Simulation summary

1. Br1 Cr1 S1 (No. 12): TPSSh net magnetization 1.0 μ_B/atom; vs expt.: Br1 Cr1 S1 (orthorhombic layered van der Waals, Pmmn): saturation moment per atom 0.9167 μB (single crystal, in a saturating field, magnetization)
2. Mo2GaC MAX phase (No. 194): LDA electronic density of states near the Fermi level (within about 0.2 eV) 0.574 states/eV per atom
3. Zr2CuAu3 (P4mm): vdW-DF electronic density of states near the Fermi level (within about 0.2 eV) 0.551 states/eV per atom
4. Mg1 P2 Pb1 (No. 122): GAM atomic volume 27 A^3/atom
5. NiO2 (Fm-3m): HISS (remark: doubtful: a missing or small moment may come from starting with too little spin, or none) electronic density of states near the Fermi level (within about 0.2 eV) 0.530 states/eV per atom, ⟨v_F⟩ 3.863 10⁵ m/s
6. Ta5MoCo4 (P4/mmm): PBEsol atomic volume 14 A^3/atom
7. Na2 Sb2 Th1 (No. 164): HSEsol calculated direct band gap 1.521 eV, G_H 22.04 GPa, Young's modulus (Voigt–Reuss–Hill average) 58.52 GPa, elastic stiffness coefficient c11 87.28 GPa, elastic stiffness coefficient c12 38.34 GPa, elastic stiffness coefficient c13 44.76 GPa
8. AlB2-type TaB2 (No. 191), (10-10) in-plane biaxial strain of -1.5%: PBEsol atomic volume 9 A^3/atom; vs expt.: unstrained TaB2 (P6/mmm): volume 8.81 Å³/atom (diffraction)